DFT results

Experimentally, CaTiO3 (I4/mcm) has a volume of 11.76 Å³/atom (298 K, diffraction).
Task: estimate the rigid-ion Morse (force field) result for tetragonal calcium titanate (I4/mcm).
Answer: cell volume per atom 11 Å³/atom

Task: estimate the SG4 result for AgCuCoSn (Pmmm).
Answer: cell volume per atom 14 Å³/atom

Task: estimate the r²SCAN result for CaMg$_2$Hf$_9$N$_3$ (P$\bar{3}$m1).
Answer: cell volume per atom 18 Å³/atom

Task: estimate the r2SCAN+D3(BJ) result for 1T-NbS2 (P-3m1).
Answer: cell volume per atom 19 Å³/atom